How well do first-principles methods describe C5H9N3O2 (P21/c)?

### Volume
| source | value | notes |
|---|---|---|
| measured | 9.43 Å³/atom | 296 K, diffraction |
| r2SCAN+rVV10 | 8.55 Å³/atom | calculated |